WC run on ordered PtGe0.25Si0.75 (space group Pm), uniaxial [010] strain of -1% finished: density of states within about 0.2 eV of the Fermi energy = 0.232 states/eV per atom
PBE+D3(BJ) run on AlIn6PAs6 (space group Cm) (remark: doubtful: the gap is so narrow that the bands may be crossed or inverted) finished: calculated energy band gap = 0.02 eV
SevenNet-l3i5 (machine-learned potential) run on LuYZrTa (space group Pmm2), -0.75% biaxial strain in the (001) plane finished: E_strained − E_unstrained = 1.134 meV/atom, average in-plane normal stress (+ tensile, − compressive) = -0.964 GPa
PBE run on ordered Ca0.5Sr0.5TiO3 (space group Pmm2), (001) biaxial strain, ε = -0.5% (remark: doubtful) finished: hole eff. mass (directional harmonic avg.) = 1.366 m₀
PET-MAD-S 1.6 (machine-learned potential) run on K2VNbO6 (space group P4/mmm), at 10 GPa finished: cell volume per atom = 11.3 Å³ per atom
PBE run on YP (yttrium phosphide) (space group F-43m) finished: Hill shear modulus = 8.48 GPa, E_VRH = 24.22 GPa, E − E_rocksalt = 544.4 meV/atom, polycrystalline Poisson's ratio ν (Hill average) = 0.428, vL (polycrystal) = 4.581 km s⁻¹
PBE+rVV10L run on MoN (molybdenum mononitride) (space group P6_3/mmc), (0001) biaxial strain, ε = +2% finished: density of states within about 0.2 eV of the Fermi energy = 0.426 states/eV per atom
r2SCAN run on CeGa3B3 (space group R3m) finished: density of states within about 0.2 eV of the Fermi energy = 0.707 states/eV per atom, near-EF spin polarization = 78.73 %, highest spin moment of any atom = 1.208 μB
r2SCAN run on In2Ga2Al3Sb7 (space group I-4m2) finished: hole eff. mass (directional harmonic avg.) = 0.116 m₀
PBEsol run on rhombohedral lanthanum ferrite (space group R-3c), under 4 GPa finished: hole eff. mass (directional harmonic avg.) = 0.483 m₀, highest spin moment of any atom = 3.622 μB [experiment: LaFeO3 (orthorhombic perovskite, Pnma) at ambient pressure: ordered moment = 4.6 μB (for Fe)]
PBE run on CeLi8O6 (space group R-3) finished: calculated energy band gap = 2.48 eV
GLLB-SC run on ordered In0.5Ga0.5N (space group Cm) finished: calculated smallest direct gap = 1.052 eV [experiment: In0.5Ga0.5N (alloy, wurtzite, P63mc): band gap = 1.75 eV (film, 295 K, optical absorption)]
rVV10 run on Nb2CGe MAX phase (space group P6_3/mmc) finished: density of states within about 0.2 eV of the Fermi energy = 0.364 states/eV per atom
rigid-ion Morse (force field) run on tetragonal BTO, +2% strain along [100], no Poisson relaxation (remark: doubtful) finished: E_strained − E_unstrained = 3.410 meV/atom, uniaxial normal stress (compression negative) = 4.124 GPa
PET-OMat-S (machine-learned potential) run on NiCoSi (space group F-43m), in the PtNiSi lattice finished: frequency of the lowest Γ-point optical mode (negative values denote imaginary frequencies) = 163.5 cm-1
SevenNet-0 (machine-learned potential) run on PbGeO4 (space group Cmmm) (remark: without LO-TO splitting) finished: highest phonon wavenumber at q = 0 (without LO–TO splitting) = 668 cm-1
MACE-MPA-0+D3(BJ) (machine-learned potential) run on ordered In0.25Ga0.75Se0.5S0.5 (space group P3m1), (0001) biaxial strain, ε = -2.25% finished: E_strained − E_unstrained = 9.373 meV/atom, average in-plane normal stress (+ tensile, − compressive) = -2.901 GPa
PBE run on WGe (space group P2_13) finished: calculated density = 13.60 g/cc, average nearest-neighbor distance ⟨dNN⟩ = 2.509 Å, a-axis lattice constant = 5.004 Å, avg. NN distance at the W site (13 neighbors) = 2.863 Å
WC run on LuAlO3 (space group P3m1) finished: calculated energy band gap = 2.72 eV
r2SCANh run on GeBiSbTe4 (space group R-3m) finished: calculated energy band gap = 0.89 eV [experiment: band gap = 0.2 eV (trigonal)]
PET-MAD-S 1.6 (machine-learned potential) run on Ni2LaP2 (space group I4/mmm), uniaxial [110] strain of +2% (remark: doubtful: it relaxed to a cell whose proportions differ from the given one's by over 8%) finished: E_strained − E_unstrained = 2.597 meV/atom, uniaxial normal stress (compression negative) = 2.652 GPa
EAM (force field) run on Mo3W2Ta (space group Pm), uniaxial [100] strain of -0.75% finished: cell volume per atom = 16.0 Å³ per atom
vdW-DF-C09 run on ordered MgSn0.5Ge0.5O3 (space group R3), uniaxial [1-100] strain of -0.8% finished: calculated energy band gap = 3.13 eV
PBEsol run on Nb2RuVO8 (space group Immm) (remark: doubtful) finished: a-axis lattice constant = 5.902 Å, unit-cell edge length b = 6.637 Å, c lattice constant = 6.682 Å, calculated density = 5.910 g/cc, average nearest-neighbor distance ⟨dNN⟩ = 1.967 Å, smallest first-neighbour distance of ruthenium = 1.997 Å
GFN1-xTB (tight binding) run on 27R-silicon carbide, +2% strain along [1-100], no Poisson relaxation finished: calculated energy band gap = 2.28 eV [experiment: unstrained SiC (6H, P63mc): band gap = 3.02 eV (indirect)]
PBEsol run on 2H-Si0.5Ge0.5 finished: calculated energy band gap = 0.35 eV [experiment: Si0.5Ge0.5 (alloy, amorphous): optical gap = 1.45 eV (film, hydrogenated a-Si,Ge:H, about 50 at.% Ge, glow discharge, Tauc plot)]
Stillinger-Weber (force field) run on HgZn3S4 (space group Pm), +1% biaxial strain in the (010) plane finished: cell volume per atom = 21.3 Å³ per atom
RPBE run on Ni2PdPtSi4 (space group Pm) finished: E_f = -0.50 eV atom⁻¹
r2SCAN run on ordered InSe0.75S0.25 (space group P-3m1), P-3m1-ordered, unlike-pair fraction 17% (remark: doubtful: it includes the strain energy of another functional's geometry) finished: E_f = -0.68 eV atom⁻¹
PBE+D3 run on ordered Ge0.75Si0.25O2 (space group R-3), (0001) biaxial strain, ε = -1.2% finished: calculated smallest direct gap = 1.840 eV
PBEsol run on HfSe2, sheet finished: VBM depth below vacuum = 5.47 eV
PW91 run on AlN (space group F-43m) finished: hole eff. mass (directional harmonic avg.) = 0.659 m₀